{"compound": "β-NiB4O7", "system": "Ge_B defect (site 2 of 2), 12.5% Ge", "method": "r2SCAN", "M_tot per cell [Bohr magnetons]": 3, "maximum site-projected spin moment [Bohr magnetons]": 1.407}
{"compound": "SrPdNiGa5", "space_group": "Imm2", "system": "(010) surface, 7.1 Å film", "method": "PBEsol", "surface energy γ [J m⁻²]": 1.19}
{"compound": "ScRh2Si2 (scandium rhodium silicide)", "space_group": "I4/mmm, #139", "system": "(100)-oriented surface, 5.9 Å film", "method": "PBEsol", "surface energy γ [J m⁻²]": 2.16}
{"compound": "WCl4 (tungsten chloride)", "space_group": "C2/m, #12", "system": "neutral Cl_i defect, 40-atom cell, Cl-rich", "method": "HSE06", "remark": "doubtful: it includes the strain energy of another functional's geometry", "formation energy E_f [eV]": 1.53}
{"compound": "Ba2Sr3Ga5Sn", "space_group": "P-6m2", "system": "In substituting for Sn, 1 in 4", "method": "PBEsol", "remark": "doubtful", "energy of substitution [eV]": 1.00}
{"compound": "Ni5CuAl4 intermetallic", "space_group": "P4/mmm, #123", "system": "(110)-oriented surface, 8.1 Å film", "method": "HSE06", "work function [eV]": 4.78}
{"compound": "AlGa3As2Sb2", "space_group": "Cm, #8", "system": "(010)-oriented surface, 10.5 Å film", "method": "LDA", "remark": "doubtful: it includes the strain energy of another functional's geometry", "surface energy γ [J m⁻²]": 0.67}
{"compound": "TaNbN (tantalum niobium nitride)", "space_group": "P21/m, #11", "method": "PET-OMAD-S (machine-learned potential)", "G_H [GPa]": 90.14, "Hill-averaged Young's modulus [GPa]": 240.9, "isotropic Poisson ratio (VRH)": 0.336, "longitudinal wave speed c_L in a polycrystal [km s⁻¹]": 5.508, "polycrystalline transverse sound velocity [km s⁻¹]": 2.736, "Debye temperature from elastic constants [K]": 386.5}
{"compound": "Ba2AgGa4Ge3 (barium silver gallium germanide)", "space_group": "P-4m2, #115", "system": "neutral V_Ba defect, 30-atom cell", "method": "LDA", "electronic density of states near the Fermi level (within about 0.4 eV) [states/eV per atom]": 0.358}
{"compound": "Pt2NbSe2STe3", "space_group": "Cm, #8", "method": "vdW-DF2", "remark": "doubtful: it includes the strain energy of another functional's geometry", "enthalpy of mixing ΔH_mix from the Cm end members NbPt2Se3Te3 and NbPt2S3Te3 [meV per atom]": -23.20}
{"compound": "BiSb3Se8", "space_group": "P1, #1", "method": "r2SCANh", "computed electronic band gap [eV]": 1.32}
{"compound": "Zr7C2N5", "space_group": "P-1, #2", "system": "neutral V_Zr defect (next to 3 C and 3 N), 28-atom cell", "method": "r2SCAN+SOC", "electronic density of states near the Fermi level (within about 0.4 eV) [states/eV per atom]": 0.218}
{"compound": "Pt5Ti5Ge3Si2", "space_group": "R3m, #160", "system": "Au_Pt defect (site 2 of 5), 6.67% Au", "method": "BLYP", "computed maximum gap around the Fermi energy [eV]": 0.829, "computed HOMO-LUMO energy gap ΔE_HL [eV]": 0.000}
{"compound": "Mg2MnCl6 (magnesium manganese chloride)", "space_group": "C2/m, #12", "system": "free-standing 2D crystal, 1 layer", "method": "PBEsol+SOC", "maximum site-projected spin moment [Bohr magnetons]": 4.430, "maximum magnitude of the site-projected orbital moment [Bohr magnetons]": 0.003}
{"compound": "TiMoPd6 intermetallic", "space_group": "Pmm2, #25", "method": "HSE06", "electronic density of states near the Fermi level (within about 0.4 eV) [states/eV per atom]": 0.494}
{"compound": "Ga2Al3N5 (gallium aluminum nitride)", "space_group": "I-4m2, #119", "system": "Sn_Al defect (site 1 of 2), 1 in 15", "method": "LDA", "computed maximum gap around the Fermi energy [eV]": 2.576, "computed HOMO-LUMO energy gap ΔE_HL [eV]": 0.000, "experiment": "Ga2Al3N5 (alloy, P63mc): band gap = 5.0 eV (film, 10 K, band-edge photoluminescence peak)"}
{"compound": "PtPd2Au", "space_group": "C2/m", "system": "(11-20) surface, 4.2 Å film", "method": "vdW-DF2", "work function [eV]": 5.14}
{"compound": "ZnAgPO4", "space_group": "I-4, #82", "system": "(100)-oriented surface, 12.8 Å film", "method": "r2SCAN+rVV10", "conduction band minimum below the vacuum level [eV]": 4.76}
{"compound": "Sc3BiS6 (scandium bismuth sulfide)", "space_group": "P21/m, #11", "method": "LDA", "V/N [A^3/atom]": 19.9}
{"compound": "ZnMgSSe", "space_group": "Cm, #8", "system": "P_Se defect (next to 4 Zn), 11.1% P", "method": "mTASK", "remark": "doubtful", "M_tot per cell [Bohr magnetons]": 0.989}
{"compound": "B13C2", "space_group": "R-3m, #166", "system": "In_B defect (next to 2 C), 1 in 26", "method": "BEEF-vdW", "remark": "doubtful: it includes the strain energy of another functional's geometry", "energy of substitution [eV]": 3.11}
{"compound": "Ta4In intermetallic", "space_group": "I4/m, #87", "method": "r2SCAN-L", "electronic density of states near the Fermi level (within about 0.2 eV) [states/eV per atom]": 0.645}
{"compound": "Sc3Se", "space_group": "I-4", "system": "(110) surface, 7.8 Å film", "method": "HSE06", "computed electronic band gap [eV]": 0.00}
{"compound": "Al3Ga3NAs5", "space_group": "Pm, #6", "system": "neutral Al_As defect (site 1 of 5), 24-atom cell", "method": "r2SCAN", "electronic density of states near the Fermi level (within about 0.4 eV) [states/eV per atom]": 0.170}
{"compound": "InGa2P3", "space_group": "Pmn21", "system": "neutral Ga-on-P antisite (next to 4 Ga), 24-atom cell, from the pure elements", "method": "r2SCAN", "remark": "doubtful", "formation energy E_f [eV]": 2.56}
{"compound": "MoZn3 intermetallic", "space_group": "P63/mmc, #194", "system": "(0001)-oriented surface, 11.1 Å film", "method": "SG4", "work function [eV]": 4.41}
{"compound": "Ti3Bi intermetallic", "space_group": "C2, #5", "system": "neutral Bi_Ti defect (14-fold site), 32-atom cell", "method": "PBEsol", "electronic density of states near the Fermi level (within about 0.4 eV) [states/eV per atom]": 1.047}
{"compound": "ZrSe2 (zirconium selenide)", "space_group": "R-3m, #166", "method": "r2SCAN+D3(BJ)", "C44 [GPa]": 3.99, "isotropic Poisson ratio (VRH)": 0.282}
{"compound": "Cs2AuBr7 (cesium gold bromide)", "space_group": "I4/mmm, #139", "system": "(100)-oriented surface, 8.0 Å film", "method": "BLYP", "ionization energy [eV]": 5.87}
{"compound": "half-Heusler RhThSb", "system": "(110)-oriented surface, 9.4 Å film", "method": "PBEsol", "surface energy γ [J m⁻²]": 1.27}
{"compound": "Ti5S4 (titanium sulfide)", "space_group": "I4/m, #87", "system": "(110)-oriented surface, 19.7 Å film", "method": "HSE06", "remark": "doubtful: it includes the strain energy of another functional's geometry", "surface energy γ [J m⁻²]": 0.64}
{"compound": "In6GaBi2 intermetallic", "system": "(001) thin film, about 8 Å thick (on the ordered crystal's own axes), with Mg for the outermost In", "method": "r2SCAN", "electronic density of states near the Fermi level (within about 0.2 eV) [states/eV per atom]": 0.440}